DFT results

SnCa [Cmcm]; PET-OMat-S (machine-learned potential); volume 31 Å³ per atom
hexagonal LaBr3 [P63/m]; PBE; volume 32 Å³ per atom [expt.: volume 30.98 Å³/atom (diffraction)]